Computed values

MgHg₂CdTe₄ (I4̄2m, no. 121), temperature: 300, grain: 20 | Boltzmann equation in PBEsol | mean lattice thermal conductivity at 300 K by the Boltzmann equation in PBEsol 1.06 W/(m K) | lattice thermal conductivity in its worst direction at 300 K by the Boltzmann equation in PBEsol 0.88 W/(m K) | ratio of the best direction's lattice thermal conductivity to the worst's at 300 K by the Boltzmann equation in PBEsol 1.31 | mean width of the phonons, as a share of their frequency, at 300 K by the Boltzmann equation in PBEsol 4.51 % | share of the lattice thermal conductivity that is tunnelling between modes at 300 K by the Boltzmann equation in PBEsol 6.52 % | mean lattice thermal conductivity in grains of 20 nm at 300 K by the Boltzmann equation in PBEsol 0.449 W/(m K)
MgHgTe₂ (I4̄2d, no. 122), temperature: 300 | Boltzmann equation in PBEsol | mean lattice thermal conductivity at 300 K by the Boltzmann equation in PBEsol 0.92 W/(m K) | lattice thermal conductivity in its worst direction at 300 K by the Boltzmann equation in PBEsol 0.91 W/(m K) | ratio of the best direction's lattice thermal conductivity to the worst's at 300 K by the Boltzmann equation in PBEsol 1.03 | mean width of the phonons, as a share of their frequency, at 300 K by the Boltzmann equation in PBEsol 3.99 % | share of the lattice thermal conductivity that is tunnelling between modes at 300 K by the Boltzmann equation in PBEsol 8.66 %
zinc-blende ZnS (F4̄3m, no. 216), temperature: 300 | Boltzmann equation in PBEsol | mean lattice thermal conductivity at 300 K by the Boltzmann equation in PBEsol 40.90 W/(m K) | lattice thermal conductivity in its worst direction at 300 K by the Boltzmann equation in PBEsol 40.90 W/(m K) | ratio of the best direction's lattice thermal conductivity to the worst's at 300 K by the Boltzmann equation in PBEsol 1.00 | mean width of the phonons, as a share of their frequency, at 300 K by the Boltzmann equation in PBEsol 1.53 % | share of the lattice thermal conductivity that is tunnelling between modes at 300 K by the Boltzmann equation in PBEsol 1.16 %; vs experiment: thermal conductivity = 26.4 W/(m K) (zincblende, 273 K, natural mineral)
chalcopyrite ZnSiSb₂, temperature: 300 | Boltzmann equation in PBEsol | mean lattice thermal conductivity at 300 K by the Boltzmann equation in PBEsol 17.03 W/(m K) | lattice thermal conductivity in its worst direction at 300 K by the Boltzmann equation in PBEsol 16.11 W/(m K) | ratio of the best direction's lattice thermal conductivity to the worst's at 300 K by the Boltzmann equation in PBEsol 1.08 | mean width of the phonons, as a share of their frequency, at 300 K by the Boltzmann equation in PBEsol 0.66 % | share of the lattice thermal conductivity that is tunnelling between modes at 300 K by the Boltzmann equation in PBEsol 0.65 %
SrGa₄O₇ (C2/c, no. 15), temperature: 300 | Boltzmann equation in PBEsol | mean lattice thermal conductivity at 300 K by the Boltzmann equation in PBEsol 3.82 W/(m K) | lattice thermal conductivity in its worst direction at 300 K by the Boltzmann equation in PBEsol 3.05 W/(m K) | ratio of the best direction's lattice thermal conductivity to the worst's at 300 K by the Boltzmann equation in PBEsol 1.63 | mean width of the phonons, as a share of their frequency, at 300 K by the Boltzmann equation in PBEsol 2.04 % | share of the lattice thermal conductivity that is tunnelling between modes at 300 K by the Boltzmann equation in PBEsol 11.89 %
CsLiZnS₂ (I4̄m2, no. 119), temperature: 300, grain: 50 | Boltzmann equation in PBEsol | mean lattice thermal conductivity at 300 K by the Boltzmann equation in PBEsol 2.41 W/(m K) | lattice thermal conductivity in its worst direction at 300 K by the Boltzmann equation in PBEsol 1.46 W/(m K) | ratio of the best direction's lattice thermal conductivity to the worst's at 300 K by the Boltzmann equation in PBEsol 1.98 | mean width of the phonons, as a share of their frequency, at 300 K by the Boltzmann equation in PBEsol 2.00 % | share of the lattice thermal conductivity that is tunnelling between modes at 300 K by the Boltzmann equation in PBEsol 2.47 % | mean lattice thermal conductivity in grains of 50 nm at 300 K by the Boltzmann equation in PBEsol 1.51 W/(m K)
Al₂BiSb (I4̄2d, no. 122), temperature: 300 | Boltzmann equation in PBEsol | mean lattice thermal conductivity at 300 K by the Boltzmann equation in PBEsol 12.58 W/(m K) | lattice thermal conductivity in its worst direction at 300 K by the Boltzmann equation in PBEsol 11.32 W/(m K) | ratio of the best direction's lattice thermal conductivity to the worst's at 300 K by the Boltzmann equation in PBEsol 1.17 | mean width of the phonons, as a share of their frequency, at 300 K by the Boltzmann equation in PBEsol 0.43 % | share of the lattice thermal conductivity that is tunnelling between modes at 300 K by the Boltzmann equation in PBEsol 0.66 %
mercury telluride (HgTe) (F4̄3m, no. 216), temperature: 300 | Boltzmann equation in PBEsol (remark: without scattering by electrons) | mean lattice thermal conductivity at 300 K by the Boltzmann equation in PBEsol 1.97 W/(m K) | lattice thermal conductivity in its worst direction at 300 K by the Boltzmann equation in PBEsol 1.97 W/(m K) | ratio of the best direction's lattice thermal conductivity to the worst's at 300 K by the Boltzmann equation in PBEsol 1.00; vs experiment: thermal conductivity = 2 W/(m K) (sphalerite, 300 K)
ilmenite-type zinc metastannate (R3̄, no. 148), temperature: 300 | Boltzmann equation in PBEsol | mean lattice thermal conductivity at 300 K by the Boltzmann equation in PBEsol 6.16 W/(m K) | lattice thermal conductivity in its worst direction at 300 K by the Boltzmann equation in PBEsol 5.28 W/(m K) | ratio of the best direction's lattice thermal conductivity to the worst's at 300 K by the Boltzmann equation in PBEsol 1.25 | mean width of the phonons, as a share of their frequency, at 300 K by the Boltzmann equation in PBEsol 2.52 % | share of the lattice thermal conductivity that is tunnelling between modes at 300 K by the Boltzmann equation in PBEsol 5.41 %
Ag2CdGeS4 (Pna21), temperature: 300 | Boltzmann equation in PBEsol | mean lattice thermal conductivity at 300 K by the Boltzmann equation in PBEsol 0.69 W/(m K) | lattice thermal conductivity in its worst direction at 300 K by the Boltzmann equation in PBEsol 0.60 W/(m K) | ratio of the best direction's lattice thermal conductivity to the worst's at 300 K by the Boltzmann equation in PBEsol 1.29 | mean width of the phonons, as a share of their frequency, at 300 K by the Boltzmann equation in PBEsol 4.04 % | share of the lattice thermal conductivity that is tunnelling between modes at 300 K by the Boltzmann equation in PBEsol 21.09 %
MgAl2Te4 (I-4), temperature: 300 | Boltzmann equation in PBEsol | mean lattice thermal conductivity at 300 K by the Boltzmann equation in PBEsol 3.34 W/(m K) | lattice thermal conductivity in its worst direction at 300 K by the Boltzmann equation in PBEsol 3.04 W/(m K) | ratio of the best direction's lattice thermal conductivity to the worst's at 300 K by the Boltzmann equation in PBEsol 1.30 | mean width of the phonons, as a share of their frequency, at 300 K by the Boltzmann equation in PBEsol 0.92 % | share of the lattice thermal conductivity that is tunnelling between modes at 300 K by the Boltzmann equation in PBEsol 1.35 %
thallium gallium telluride (TlGaTe₂) (I4/mcm, no. 140), temperature: 300 | Boltzmann equation in PBEsol | mean lattice thermal conductivity at 300 K by the Boltzmann equation in PBEsol 0.54 W/(m K) | lattice thermal conductivity in its worst direction at 300 K by the Boltzmann equation in PBEsol 0.29 W/(m K) | ratio of the best direction's lattice thermal conductivity to the worst's at 300 K by the Boltzmann equation in PBEsol 3.53 | mean width of the phonons, as a share of their frequency, at 300 K by the Boltzmann equation in PBEsol 7.65 % | share of the lattice thermal conductivity that is tunnelling between modes at 300 K by the Boltzmann equation in PBEsol 13.40 %; vs experiment: thermal conductivity = 0.5 W/(m K) (TlSe type)
Y2GaS (Cmcm), temperature: 300 | Boltzmann equation in PBEsol (remark: without scattering by electrons; metallic, and in good metals electrons carry most of the heat; the lattice part leaves out scattering by electrons, so may be too high) | mean lattice thermal conductivity at 300 K by the Boltzmann equation in PBEsol 11.04 W/(m K) | lattice thermal conductivity in its worst direction at 300 K by the Boltzmann equation in PBEsol 5.82 W/(m K) | ratio of the best direction's lattice thermal conductivity to the worst's at 300 K by the Boltzmann equation in PBEsol 2.59
chalcopyrite CuGaTe2 (I-42d), temperature: 300 | Boltzmann equation in PBEsol | mean lattice thermal conductivity at 300 K by the Boltzmann equation in PBEsol 12.92 W/(m K) | lattice thermal conductivity in its worst direction at 300 K by the Boltzmann equation in PBEsol 12.91 W/(m K) | ratio of the best direction's lattice thermal conductivity to the worst's at 300 K by the Boltzmann equation in PBEsol 1.00 | mean width of the phonons, as a share of their frequency, at 300 K by the Boltzmann equation in PBEsol 1.02 % | share of the lattice thermal conductivity that is tunnelling between modes at 300 K by the Boltzmann equation in PBEsol 1.42 %; vs experiment: thermal conductivity = 5.5 W/(m K) (polycrystal, 97% dense, 300 K, absolute steady-state method)
RbSn₃As₃ (Pnma, no. 62), temperature: 300 | Boltzmann equation in PBEsol | mean lattice thermal conductivity at 300 K by the Boltzmann equation in PBEsol 1.09 W/(m K) | lattice thermal conductivity in its worst direction at 300 K by the Boltzmann equation in PBEsol 0.29 W/(m K) | ratio of the best direction's lattice thermal conductivity to the worst's at 300 K by the Boltzmann equation in PBEsol 8.21 | mean width of the phonons, as a share of their frequency, at 300 K by the Boltzmann equation in PBEsol 1.48 % | share of the lattice thermal conductivity that is tunnelling between modes at 300 K by the Boltzmann equation in PBEsol 8.59 %
BaAu2O4 (I41/a), temperature: 300 | Boltzmann equation in PBEsol | mean lattice thermal conductivity at 300 K by the Boltzmann equation in PBEsol 10.35 W/(m K) | lattice thermal conductivity in its worst direction at 300 K by the Boltzmann equation in PBEsol 9.57 W/(m K) | ratio of the best direction's lattice thermal conductivity to the worst's at 300 K by the Boltzmann equation in PBEsol 1.25 | mean width of the phonons, as a share of their frequency, at 300 K by the Boltzmann equation in PBEsol 1.81 % | share of the lattice thermal conductivity that is tunnelling between modes at 300 K by the Boltzmann equation in PBEsol 2.30 %
hexagonal zinc metatitanate, temperature: 300 | Boltzmann equation in PBEsol | mean lattice thermal conductivity at 300 K by the Boltzmann equation in PBEsol 5.56 W/(m K) | lattice thermal conductivity in its worst direction at 300 K by the Boltzmann equation in PBEsol 4.86 W/(m K) | ratio of the best direction's lattice thermal conductivity to the worst's at 300 K by the Boltzmann equation in PBEsol 1.22 | mean width of the phonons, as a share of their frequency, at 300 K by the Boltzmann equation in PBEsol 3.53 % | share of the lattice thermal conductivity that is tunnelling between modes at 300 K by the Boltzmann equation in PBEsol 10.05 %